Simulation summary

Formula & Symmetry & System & Functional & Result & experiment \\
\hline
hexagonal ZrP & - & niobium on the zirconium site, 1 in 16 & GGA-PBEsol & ΔE_sub 1.25 eV & - \\
Sn3Si4C3 & Cm & - & r²SCAN & lattice parameter a 20.27 Å; cell parameter along the b axis 3.291 Å; c-axis length 5.077 Å; crystal density 5.093 g/cm^3; mean nearest-neighbor separation 2.083 Å; lattice parameter β (conventional cell) 103.8 deg & - \\
SrNbNO2 & I4cm & - & HSE & calculated band-gap energy 2.77 eV & SrNbNO2 (alloy, I4/mcm): band gap 1.9 eV (optical absorption edge) \\
SrSeO4 & Cmcm & (100) surface, 11.2 Å film & HSE & calculated direct band gap 6.127 eV & - \\
Ag3Au7 & P-1 & neutral silver-on-gold antisite (site 1 of 4), 30-atom cell, Ag-rich & GGA-PBEsol & defect formation energy -0.12 eV & - \\
CuPtBa & P-6m2 & - & optB88-vdW & density of states within about 0.4 eV of the Fermi energy 0.432 states/eV per atom & - \\
Al3NbTi2 & Cmmm & - & PET-OMat-S (machine-learned potential) & Hill-averaged shear modulus G_H 62.24 GPa; E_Hill 159.5 GPa; ν_VRH 0.281; polycrystalline longitudinal sound velocity 6.705 km s⁻¹; shear sound speed (polycrystalline) 3.698 km s⁻¹; Debye characteristic temperature from elastic data 483.0 K & - \\
Ga4CuRh3 & C2/m & cobalt on the rhodium site (12-fold site), 1 in 12 & r²SCAN+rVV10 & density of states within about 0.4 eV of the Fermi energy 0.311 states/eV per atom & - \\